First-principles data

ScInO3 (R32) (pressure: 4 GPa) was studied in DFT (PBEsol), where its computed band gap equals 2.98 eV.

Within DFT-LDA, Ti3Mo3Al2C4 (P-3m1) (remark: doubtful: it includes the strain energy of another functional's geometry) is found to have a ΔEf of -0.58 eV/atom.

LiF (Fm-3m) (-1% uniaxial strain along [001]) was studied in DFT (PBE), where its theoretical density equals 2.586 g/cm3, its average nearest-neighbour interatomic distance equals 2.009 Å, its distance from lithium to the closest atom in its first coordination shell equals 2.009 Å, its first-shell Li bond distance (max.) equals 2.036 Å and its mean transverse strain ε_trans equals 0.298 %. In experiments on unstrained LiF (rock salt, Fm-3m), the density is 2.639 g/cm³ (X-ray).

Within DFT (PBEsol), Mn3Sn (P63/mmc) (biaxially strained by -1% in the (0001) plane) is found to have a volume of 13.1 Å^3/atom.

Within DFT (PBEsol), β-Si3N4 (biaxially strained by -2.4% in the (10-10) plane) is found to have a volume of 10.1 Å^3/atom. When unstrained Si3N4 (P63/m) is measured, the volume is 10.42 Å³/atom (diffraction).

RbAgO (I4/mmm) was studied in HSE06@PBE, where its computed band gap equals 2.98 eV.

Ru2Cl3Br3 (Pm) (+1% biaxial strain parallel to (001), zero out-of-plane strain) was studied in DFT (PBE) (remark: doubtful), where its density of states within about 0.4 eV of the Fermi energy equals 0.633 states/eV per atom.

Within rev-vdW-DF2, NbVO5 (Cm) (biaxially strained by +3% in the (001) plane) is found to have a directionally averaged hole effective mass (harmonic mean) of 2.305 m0.

Within SevenNet-0 (machine-learned potential), In6N5P (Cm) (remark: without LO-TO splitting) is found to have an ω_max(Γ) of 471 cm^-1.

Within MACE-MPA-0 (machine-learned potential), PdTe2 (P-3m1) (+2% uniaxial deformation along [1-100], cell otherwise fixed) (remark: without LO-TO splitting) is found to have an ω_max(Γ) of 152 cm^-1.

Within rev-vdW-DF2, LiAg3Pd2H4 (Amm2) (uniaxial strain ∥ [100]: +2%) is found to have a density of states within about 0.2 eV of the Fermi energy of 0.128 states/eV per atom.

Ir2Pd3 (Immm) (+1.2% shear deformation between [001] and [100]) was studied in DFT (PBEsol), where its computed band gap equals 0.00 eV.

Within DFT (r2SCAN), Ni3GeSi2 (Pm) (uniaxial strain ∥ [001]: +1%) is found to have a density of states within about 0.4 eV of the Fermi energy of 0.292 states/eV per atom.

tetragonal Zn3P2 was studied in DFT-LDA, where its computed lowest direct bandgap equals 0.185 eV. Measurements on it find a band gap of 1.5 eV.

Within PET-OMat-S (machine-learned potential), YGa2N3 (P3m1) is found to have a frequency of the lowest Γ-point optical mode (negative values denote imaginary frequencies) of 76.54 cm^-1.

Na3ScF2Cl4 (I4/mmm) was studied in PBE0, where its computed lowest direct bandgap equals 6.539 eV.

B1 PbTe (pressure: 0.5 GPa) was studied in DFT (PBEsol), where its melting temperature Tm equals 1186 K. Experimentally, PbTe (Fm-3m) at ambient pressure has a melting point of 1197 K (CRC Handbook value).

In3GaN2As2 (P-4m2) (biaxially strained by +2% in the (100) plane) was studied in MACE-MPA-0 (machine-learned potential), where its energy relative to the unstrained structure equals 4.565 meV/atom and its avg. in-plane stress (+ = tension) equals 1.746 GPa.

Within DFT (PBE), zinc-blende ZnSe (F-43m) (+2% biaxial strain in the (111) plane) (remark: without LO-TO splitting) is found to have an ω_max(Γ) of 192 cm^-1. Measurements on unstrained ZnSe (zincblende, F-43m) find a highest zone-centre phonon of 207 cm⁻¹ (Raman scattering).

Within DFT (r2SCAN), WTeMo2O12 (P4) (remark: doubtful) is found to have an electron effective mass m* of 0.26 m0.

Within MACE-MPA-0+D3(BJ) (machine-learned potential), α-MgCl2 (pressure: 1 GPa) is found to have a frequency of the lowest Γ-point optical mode (negative values denote imaginary frequencies) of 159.5 cm^-1.

Within DFT (PBEsol), CdZnS2 (P-4m2) (biaxially strained by +2.25% in the (001) plane) is found to have a static relative permittivity of 9.8.

Within DFT (PBEsol), YScTa2O8 (P2) is found to have a ΔEf of -3.31 eV/atom.

Ba2ZrTiO6 (P4mm) (started as P4mm) was studied in GW (G0W0@PBE), where its computed lowest direct bandgap equals 3.967 eV.